Computed values

With HSE06@PBE, we obtain for a neutral Pb vacancy (site 2 of 2) in CsTlPb2F6 [R3] (30-atom cell) a calculated maximum gap around the Fermi energy of 2.500 eV and a calculated energy gap between occupied and unoccupied states of 2.155 eV.
Calculations on N_{O} (site 1 of 2) in Mg2SiO4 [P-3m1] (1-in-24 replacement) with DFT-PBE yield a calculated maximum gap around the Fermi energy of 3.966 eV and a calculated energy gap between occupied and unoccupied states of 0.000 eV. As measured, undoped Mg2SiO4 (forsterite, Pnma) has an optical gap of 7.5 eV (single crystal, onset of absorption, possibly excitonic, band gap may be higher, optical transmission).
With PBE+D3, we obtain for an isolated sheet of CuI [P3m1] (2 ML) an energy of cleavage of 0.32 J/m^2.
Calculations on the (100) surface plane of ordered Hf0.5Zr0.5O2 [Cmmm] (thickness t = 10.2 Å) with DFT-PBEsol yield a mean NN distance of 2.018 Å, a slab thickness d between the centres of the outermost atoms of 9.427 Å and a shortest interatomic contact of 1.964 Å.
Calculations on BaBiO2Cl [Cmcm] with DFT-PBE (remark: doubtful: it includes the strain energy of another functional's geometry) yield a formation enthalpy of -1.94 eV per atom.
Calculations on V_{Se}⁰ (next to 3 Mo) in ordered W0.5Mo0.5Se2 [P-6m2] (periodic cell with 24 atoms) with DFT-PBEsol yield a calculated maximum gap around the Fermi energy of 0.205 eV and a calculated energy gap between occupied and unoccupied states of 0.205 eV. Experimentally, W0.5Mo0.5Se2 (monolayer, P63/mmc) has an optical gap of 1.57 eV (monolayer, 300 K, photoluminescence).
Calculations on the (100) surface plane of NaAlGe [P4/nmm] (thickness t = 10.5 Å) with DFT-PBE yield a WF of 3.51 eV.
Calculations on Ga4AlSbAs4 [Cm] with DFT-r2SCAN yield a hole conductivity effective mass (directional harmonic mean) of 0.261 mₑ and a ΔE_mix vs. Imm2 Ga4AlSb5 and Imm2 Ga4AlAs5 of 11.55 meV atom⁻¹.
With DFT (LDA), we obtain for Sn_{Bi} in rhombohedral BiAlO3 [R3c] (1-in-8 replacement) (remark: doubtful: it includes the strain energy of another functional's geometry) a substitutional energy of 0.47 eV.
Calculations on ZrVTe8 [P422] with TPSS yield a mean density of states in a window of roughly ±0.4 eV centred on E_F of 0.338 states/eV per atom, a spin polarization around the Fermi energy of 6.97 % and a highest spin moment of any atom of 0.831 Bohr magnetons.
With PET-OMat-S (machine-learned potential), we obtain for Ge_{In} in a sheet of BiInS3 (1-in-7 replacement) a substitutional energy of 1.20 eV.
With DFT-PBEsol, we obtain for the (11-20) surface plane of Si3Ge2Sn [P3m1] (6.0 Å slab, dangling bonds saturated with H) a calculated energy gap of 1.41 eV.
With DFT-r2SCAN, we obtain for the (11-20) surface plane of GeSi4C [P3m1] (thickness t = 5.5 Å) a mean density of states in a window of roughly ±0.2 eV centred on E_F of 0.283 states/eV per atom.
With DFT-HSE06, we obtain for a (11-20) surface slab of AsP (≈9-Å-thick layer) a CBM depth below vacuum of 4.68 eV.
With rev-vdW-DF2, we obtain for Sb_{Sn} in ordered Sn0.5Ge0.5Se [Pmc21] (12.5% Sb-doped, at a (001) biaxial strain of -0.5% (ordered structure's axes)) an a-axis lattice constant of 4.012 Å, a b lattice parameter of 4.423 Å, a unit-cell parameter c of 11.34 Å, an average nearest-neighbor distance at the 3-coordinate dopant site of 2.737 Å and a relative change in mean atomic volume of -0.220 %.
Calculations on an isolated sheet of WSSe [R3m] (4 ML) with RPBE (remark: doubtful) yield a WF of 3.12 eV.
With DFT-PBE, we obtain for S substituting for F (site 2 of 3) in Li6F5Cl [P2/m] (1 in 10) an a-axis lattice constant of 5.222 Å, a b lattice parameter of 3.138 Å, an average nearest-neighbor distance at the 2-coordinate dopant site of 2.453 Å and a relative change in mean atomic volume of 5.114 %.
With DFT-r2SCAN, we obtain for IrO2 [P42/mnm] a mean density of states in a window of roughly ±0.4 eV centred on E_F of 0.463 states/eV per atom.
Calculations on Au2InSnSb2 [R3m] with DFT-PBE yield an a-axis lattice constant of 4.909 Å, a unit-cell parameter c of 22.66 Å, a D_calc of 9.174 g/cc, a mean NN distance of 2.887 Å and a shortest interatomic contact of 2.864 Å.
With DFT-PBE, we obtain for a sheet of MoSeTe [P-3m1] (2 layers) a CBM depth below vacuum of 4.38 eV.
With DFT-PBEsol, we obtain for ordered Sn0.25Ge0.75 [P3m1] an a-axis lattice constant of 4.154 Å and a unit-cell parameter c of 20.61 Å.
With DFT (LDA), we obtain for Te_{Br} (site 2 of 2) in Li3Cl2Br [P3m1] (1-in-8 replacement) (remark: doubtful: it includes the strain energy of another functional's geometry) a substitutional energy of 3.62 eV.
With DFT-PBEsol, we obtain for Ti_{Al}⁰ (next to 8 Al and 4 Ti) in Ti4Nb3Al9 [P4/mmm] (periodic cell with 32 atoms) a mean density of states in a window of roughly ±0.4 eV centred on E_F of 0.642 states/eV per atom.
With DFT-PBE, we obtain for Al_{W} in WSiO4 [I-4m2] (1-in-4 replacement) (remark: doubtful) a highest spin moment of any atom of 0.291 Bohr magnetons.